Calculations on the $\mathrm{Zr_{Nb}}$ defect in half-Heusler niobium iron antimonide (1/8 substitution) with r2SCAN (remark: doubtful: the moment doesn't fit the electron count, so bands are partly filled on this k-mesh) yield a calculated largest energy gap near the Fermi level of 0.480 eV and a calculated E$_{LUMO}$ − E$_{HOMO}$ of 0.000 eV. Experimentally, undoped NbFeSb (F-43m) has a band gap of 0.51 eV (at an unstated temperature, from high-temperature transport measurements).
Calculations on the $\mathrm{V_{Te}}^{0}$ defect in PbMgSeTe in R3m (28-site supercell) with TPSS yield a calculated largest energy gap near the Fermi level of 0.622 eV and a calculated E$_{LUMO}$ − E$_{HOMO}$ of 0.622 eV.